DFT results

Calculations on AuBiHgS$_3$ (Cc) with HSE06 yield a computed smallest direct gap of 2.41 eV.
With r²SCAN+U, we obtain for CrGeMnO$_6$ (Pna2$_1$) a largest site-resolved magnetic moment of 2.64 μ_B, a spontaneous magnetization of 0.70 T and a magnetic energy difference ΔE = E$_{other}$ − E$_{FM}$ (lowest-energy other order) of 5 meV per magnetic atom.
Calculations on As$_2$In$_3$Sb (Imm2) with HSE06 yield a computed bandgap energy of 0.13 eV.
With r²SCAN+U, we obtain for CrO$_6$Pu (P4$_2$/m) a crystallographic density D$_x$ of 4.43 g/cm3 and an E$_{compound}$ − E$_{competing}$ phases of -47 meV/atom.
Calculations on DyPdSn (P$\bar{6}$2m) with PBE yield an enthalpy of formation of -0.93 eV/atom.
Calculations on Al$_3$SiY (P3m1) with PBE yield an enthalpy of formation of -0.21 eV/atom.
With HSE06, we obtain for O$_6$Th$_2$Zr (Fmm2) a total magnetic moment per atom of 0.00 μB per atom.
With the RPA on the volume (on PBEsol's orbitals), we obtain for Na$_2$S$_2$Zn (I$\bar{4}$2d) an equilibrium volume V$_0$ within the random phase approximation (RPA) of 20.24 Å³/atom.
Calculations on CdF$_4$Tl$_2$ (I4/mmm) with HSE06 yield a computed bandgap energy of 3.90 eV.
With r²SCAN, we obtain for Ti2CP (P63/mmc) a total magnetic moment per atom of 0.00 μB per atom.
With r²SCAN, we obtain for double perovskite InO$_6$ReSr$_2$ a volume per atom of 13.2 Å³/atom.
Calculations on As$_3$HSi$_5$ (P$\bar{3}$m1) with r²SCAN+rVV10 yield a computed smallest direct gap of 0.68 eV.
With HSE06, we obtain for MnPd3O4 (Cmmm) a largest site-resolved magnetic moment of 4.11 μ_B and a spontaneous magnetization of 0.00 T.
With r²SCAN, we obtain for Hf2PbB (P63/mmc) a volume per atom of 19.2 Å³/atom.
Calculations on FeO$_5$Rb$_2$Y$_2$ (P1) with r²SCAN+U yield a volume per atom of 16.1 Å³/atom.
Calculations on GaLuS$_2$ (P6$_3$/mmc) with HSE06 yield a computed bandgap energy of 1.41 eV.
With HSE06, we obtain for BiO$_6$Ra$_2$Ta (R3) a total magnetic moment per atom of 0.00 μB per atom.
As measured, MnO6V2 (C2/m) has a band gap of 1.31 eV (powder, diffuse reflectance). Calculations on MnO$_6$V$_2$ (C2) with HSE06 yield a computed bandgap energy of 3.19 eV.
With r²SCAN, we obtain for CuMo$_2$O$_7$ (P$\bar{1}$) a volume per atom of 11.9 Å³/atom.
With r²SCAN with spin-orbit coupling, we obtain for ordered Cs$_{0.75}$Li$_{0.25}$Pb (R3m) a r2SCAN VBM valley splitting of 246 meV.
Calculations on CaH$_3$N (Pnma) with r²SCAN yield a computed bandgap energy of 3.99 eV.
With r²SCAN+U, we obtain for Ac$_2$Ni$_2$O$_5$ (P4/mmm) an enthalpy of formation of -2.53 eV/atom.
In the lab, Fe2O3 (R-3c) shows a volume of 10.06 Å³/atom (diffraction). With HSE06, we obtain for Fe$_2$O$_3$ (P$\bar{3}$1c) a volume per atom of 10.1 Å³/atom.
When FeO4S (Cmcm) is measured, the density is 3.65 g/cm³ (α, CrVO4 type, powder, X-ray density). With PBEsol, we obtain for FeO$_4$S (Cmcm) a crystallographic density D$_x$ of 3.79 g/cm3 and a density of states at the Fermi level of 0.56 per eV per atom.